Calculated properties

[Stillinger-Weber (force field)] CdHgZn2S4 (space group R3m, rhombohedral): volume = 22.2 Å³ per atom
[HSE06] SrAu2Sn2 (space group I4/mmm, tetragonal): theoretical band gap = 0.00 eV
[PET-OMAD-S (machine-learned potential)] RbAuI2 (space group P63/mmc, hexagonal): shear modulus (Hill average) = 2.67 GPa, Young's modulus (Hill average) = 7.37 GPa, elastic constant C11 = 12.20 GPa, elastic constant C12 = 9.16 GPa, elastic constant C13 = 8.57 GPa, elastic constant C33 = 18.75 GPa
[r2SCAN+rVV10] CuC2N2S2 (space group P-1): volume = 16.7 Å³ per atom; vs expt.: volume = 17.25 Å³/atom (300 K, diffraction)
[r2SCAN] HfZr2TiO8 (space group Cmmm, orthorhombic): shear modulus (Hill average) = 106.3 GPa, Young's modulus (Hill average) = 275.3 GPa, Poisson's ratio (Hill average) = 0.294, longitudinal speed of sound in a polycrystal = 7.723 km/s, transverse speed of sound in a polycrystal = 4.169 km/s
[LDA] Ru2GaGe (space group Fm-3m, cubic): density of states within about 0.2 eV of the Fermi level = 0.585 states/eV per atom, mean Fermi velocity = 5.116 10⁵ m/s
[r2SCAN] MgYNi2P2 (space group P-3m1, trigonal): density = 5.186 g/cm³, mean distance to the nearest neighbour = 2.421 Å, lattice constant a = 3.820 Å, lattice constant c = 7.413 Å, mean distance from the Y site to its 14 nearest neighbours = 3.065 Å
[PBEsol] In2Ga2PSb3 (space group Cm, monoclinic), at 3 GPa: lowest optical phonon at the zone centre (negative if imaginary) = 31.05 cm⁻¹